1. MnSiF6 (P312): r2SCANh computed VBM–CBM gap 6.43 eV
2. BaAl4S7 (Pmn21): r2SCANh E_f -1.57 eV atom⁻¹
3. tetragonal BaLaAgCuO₄ (P4mm): r2SCAN E_f -2.08 eV atom⁻¹
4. trigonal LiLaO₂ (P3m1): r2SCAN E_f -2.89 eV atom⁻¹
5. Ti2InB2 (P-6m2): r2SCAN total magnetic moment per atom 0.00 μB per atom
6. orthorhombic Ba₂CoO₃I (Pmc2₁): r2SCAN+U+rVV10 volume 21.7 Å³/atom
7. Rb2CuBeCl6 (P21/m): r2SCAN+rVV10 volume 28.8 Å³/atom
8. monoclinic ZnSeO₃·H₂O (P2₁/c): r2SCAN+rVV10 total magnetic moment per atom 0.00 μB per atom
9. cubic Cs₂RbAlBr₆ (Fm3̄m): r2SCAN+rVV10 crystal density 3.92 g/cc, decomposition energy ΔEd (compound minus competing phases) 48 meV/atom, crystal binding energy relative to isolated atoms 3.24 eV atom⁻¹
10. LiRu2Si (Fm-3m): PBE volume 12.2 Å³/atom
11. cubic ZrH (Pm3̄): r2SCAN, from the Fermi surface ⟨ωp⟩ 1.76 eV
12. Mo2C (Pbcn): r2SCAN G 157 GPa, Young's modulus 402 GPa; vs measured: shear modulus = 139 GPa (ultrasonic pulse-echo), Young's modulus = 351 GPa (ultrasonic pulse-echo)